{"compound": "Hf2 O8 Si1 Zr1", "space_group": "Cmmm, no. 65", "system": "keeping the Hf₂ZrTiO₈ lattice", "method": "LAK", "computed bandgap [eV]": 3.05}
{"compound": "YCo3AlSi", "space_group": "P63/mmc", "method": "DFT-PBEsol", "computed bandgap [eV]": 0.00}
{"compound": "CoAl₂O₄ spinel", "system": "biaxially strained by +1.2% in the (001) plane", "observed": "CoAl2O4 (Fd-3m): band gap 3.9 eV (powder, nanostructure, diffuse reflectance)", "method": "DFT-HSE06", "computed bandgap [eV]": 5.05}
{"compound": "SnGe4SeTe4", "space_group": "R3m", "system": "+1.5% uniaxial strain along [0001]", "method": "HSEsol", "computed bandgap [eV]": 0.66}
{"compound": "w-BN", "space_group": "P6₃mc, no. 186", "system": "biaxially strained by +0.75% in the (0001) plane", "observed": "unstrained BN (phase not stated): band gap 6.4 eV (300 K, indirect)", "method": "DFT (LDA)", "computed bandgap [eV]": 5.11}
{"compound": "As2 Cl2 Pt1 Zr1", "space_group": "P2/m, no. 10", "system": "under 6 GPa pressure", "method": "LAK", "computed bandgap [eV]": 0.00}
{"compound": "Cd1 Ga1 In1 O4", "space_group": "R3m, no. 160", "method": "HSEsol", "computed bandgap [eV]": 1.98}
{"compound": "F2 Sn1", "space_group": "Fm3̄m, no. 225", "method": "PBE0@PBE", "computed bandgap [eV]": 5.09}
{"compound": "Li2 Nb1 O6 Ta1", "space_group": "R3, no. 146", "method": "GW (G0W0@PBE)", "computed bandgap [eV]": 5.05}
{"compound": "Mo1 W1", "space_group": "Cmmm, no. 65", "system": "biaxially strained by -3% in the (001) plane", "method": "DFT-PBEsol", "computed bandgap [eV]": 0.00}
{"compound": "C1 Cd3 Te1", "space_group": "Pmmm, no. 47", "system": "under 1 GPa pressure", "method": "DFT-PBE", "computed bandgap [eV]": 0.00}
{"compound": "Ge1 Ir3 Pd1 Si1", "space_group": "Pmma, no. 51", "system": "under 12 GPa pressure", "method": "DFT-PBE", "computed bandgap [eV]": 0.00}
{"compound": "CdSnO3", "space_group": "R32", "observed": "CdSnO3 (Pnma): band gap 3.0 eV (powder)", "method": "GW (G0W0@PBEsol)", "computed bandgap [eV]": 1.40}
{"compound": "Ga1 In1 P2", "space_group": "P3m1, no. 156", "observed": "Ga0.5In0.5P (alloy, F-43m): band gap 1.9 eV (298 K, direct, random alloy (disordered Ga/In))", "method": "HSE06@PBE", "computed bandgap [eV]": 1.43}
{"compound": "monoclinic ZrO₂", "space_group": "P2₁/c, no. 14", "observed": "band gap 5.5 eV", "method": "DFT-PBE", "computed bandgap [eV]": 3.66}
{"compound": "Ge4 S1 Te3", "space_group": "Pm, no. 6", "system": "uniaxially strained by -1% along [001]", "method": "rev-vdW-DF2", "computed bandgap [eV]": 0.28}
{"compound": "Br1 Cl2 Cs3", "space_group": "P3̄m1, no. 164", "method": "PBE0@PBE", "computed bandgap [eV]": 6.69}
{"compound": "In1 N1", "observed": "band gap 0.72 eV", "method": "DFT-HSE06", "computed bandgap [eV]": 0.66}
{"compound": "Mo1 N1 Ti1", "space_group": "Pmn2₁, no. 31", "method": "DFT-r2SCAN", "computed bandgap [eV]": 0.00}
{"compound": "Ag3Cu5O4", "space_group": "Cm", "method": "HSE06+D3(BJ)", "computed bandgap [eV]": 1.42}
{"compound": "Ga3Al", "space_group": "I4/mmm", "system": "at 8 GPa", "method": "DFT-PBE", "computed bandgap [eV]": 0.00}
{"compound": "ScInGaN3", "space_group": "P3m1", "method": "GW (G0W0@LDA)", "computed bandgap [eV]": 2.61}
{"compound": "SnZnSeTe", "space_group": "P3m1", "method": "DFT-PBE", "computed bandgap [eV]": 0.49}
{"compound": "W2S3Se", "space_group": "P2/m", "method": "DFT-HSE06", "computed bandgap [eV]": 1.35}
{"compound": "rutile GeO₂", "space_group": "P4₂/mnm, no. 136", "system": "uniaxially strained by +1% along [100]", "observed": "unstrained GeO2 (rutile, P42/mnm): band gap 4.68 eV (10 K, optical absorption)", "method": "DFT-PBEsol", "computed bandgap [eV]": 1.55}
{"compound": "S6 Se2 W3 Zr1", "space_group": "Imm2, no. 44", "method": "PBE+D3(BJ)", "computed bandgap [eV]": 0.00}
{"compound": "Hf1 O6 Pb2 Zr1", "space_group": "R3m, no. 160", "system": "uniaxially strained by +1.6% along [0001]", "method": "HSE06@PBE", "computed bandgap [eV]": 4.14}
{"compound": "Ca2AlAsO6", "space_group": "Fm-3m", "system": "at 6 GPa", "method": "WC", "computed bandgap [eV]": 2.46}
{"compound": "ZrTi2N3", "space_group": "Immm", "system": "-0.5% biaxial strain in the (010) plane", "method": "AM05", "computed bandgap [eV]": 0.00}
{"compound": "Cd1 I3 K1", "space_group": "Pm3̄m, no. 221", "method": "DFT (LDA)", "computed bandgap [eV]": 0.00}
{"compound": "S5 Ta2", "space_group": "Cmmm, no. 65", "method": "WC", "computed bandgap [eV]": 0.00}
{"compound": "FeAsS", "space_group": "P21/c", "system": "-1.5% biaxial strain in the (100) plane", "observed": "unstrained FeAsS (P21/c): band gap 0.78 eV", "method": "DFT-r2SCAN", "remark": "doubtful", "computed bandgap [eV]": 0.84}